We ran PET-OMAD-S (machine-learned potential) on CdPbCs₂Br₆ [#25] (uniaxially strained by +1.2% along [010]) and found that its atomic volume is 37 Å^3/atom.
When Si2GeO6 [C222] (+3% biaxial strain in the (001) plane) is calculated with SevenNet-0+D3(BJ) (machine-learned potential), the atomic volume is 15 Å^3/atom.
We ran PET-OMat-S (machine-learned potential) on FeBiO₃ [#161] (biaxial ε∥ = -1%, (0001) plane) (remark: not the ground state) and found that its atomic volume is 13 Å^3/atom. Experiment gives unstrained FeBiO3 (R3c) a volume of 12.47 Å³/atom (295 K, diffraction).
When PdCo₄Pt₅ [#83] is calculated with EAM (force field), the atomic volume is 13 Å^3/atom.
We ran vdW-DF-cx on Bi₂Te [#164] and found that its atomic volume is 34 Å^3/atom.
When WTaTiN₃ [#6] is calculated with r2SCAN meta-GGA, the atomic volume is 10 Å^3/atom.
When TaNb3P4 [C2] (-1.5% biaxial strain in the (010) plane) is calculated with DFT (PBEsol), the atomic volume is 15 Å^3/atom.
We ran PET-OMat-S (machine-learned potential) on Al₈NAs₄Sb₃ [#156] (P = 0.5 GPa) and found that its atomic volume is 24 Å^3/atom.
We ran DFT-LDA on cristobalite-like BPO₄ and found that its atomic volume is 10 Å^3/atom. Experiment gives it a volume of 10.38 Å³/atom (diffraction).
When VHfN₂ [#187] is calculated with r²SCAN+SOC, the atomic volume is 12 Å^3/atom.
We ran DFT (PBE) on Cu3PAs [P-6m2] (at 2 GPa) and found that its atomic volume is 17 Å^3/atom.
When In3Ag5O4 [C2/m] is calculated with r2SCAN meta-GGA, the atomic volume is 19 Å^3/atom.